Task: estimate the optB88-vdW result for hexagonal Ag₃B in P6₃22 (on the lattice of Pd3B).
Answer: computed E_gap 0.0 eV

Q: What does HSE06 give for tetragonal HfTi₃C₂N₂ in P4/mmm?
A: The computed E_gap is 0.0 eV.

Q: What does HSE06 give for hexagonal Ni₃GaSi₂ in P6/mmm?
A: The density of states within about 0.2 eV of the Fermi energy is 0.204 states/eV per atom.

Task: estimate the PBEsol result for cubic Co₂FeAl in Fm-3m (-1.5% uniaxial strain along [111]).
Answer: computed E_gap 0.0 eV

Task: estimate the HSE06 result for hexagonal ZnTe in P6₄22.
Answer: computed minimum direct band gap 1.339 eV
As measured, ZnTe (F-43m) has a band gap of 2.39 eV (2 K).

Q: What does LDA give for Sc2NiSb in Amm2 (on the lattice of Sc2NiAs)?
A: The density of states within about 0.2 eV of the Fermi energy is 0.623 states/eV per atom and the average Fermi velocity is 2.877 10⁵ m/s.

Q: What does r²SCAN give for AgScGeS4 in I-4 (on the lattice of AgAlGeS4)?
A: The computed minimum direct band gap is 1.939 eV.

Q: What does optB88-vdW give for triclinic Mg₄SiGe₃N₈ in P1 (remark: doubtful: it includes the strain energy of another functional's geometry)?
A: The ΔH_f is -0.9 eV per atom.

Q: What does MACE-MPA-0+D3(BJ) (machine-learned potential) give for trigonal K₂NaTa₃O₉ in P-3m1?
A: The lowest zone-center optical phonon frequency (negative if imaginary) is 51.74 1/cm.

Task: estimate the BLYP result for monoclinic Co₂Fe in C2/c (+2.4% uniaxial strain along [010]).
Answer: density of states within about 0.2 eV of the Fermi energy 1.097 states/eV per atom, near-E_F spin polarization -48.07 % and maximum local spin moment 2.483 Bohr magnetons

Q: What does PET-OMat-S (machine-learned potential) give for BaPt2In in R-3m?
A: The second-order elastic constant C44 is 15.87 GPa, the ν_H is 0.301, the aggregate compressional wave velocity V_P is 2.759 km/s, the speed of sound (shear waves, polycrystal) is 1.472 km/s and the elastic-constant Debye temperature T_D is 164.4 K.

Q: What does HSE06 give for rhombohedral Sc₂In₂AlN₅ in R-3m (at 1.5 GPa)?
A: The computed minimum direct band gap is 3.033 eV.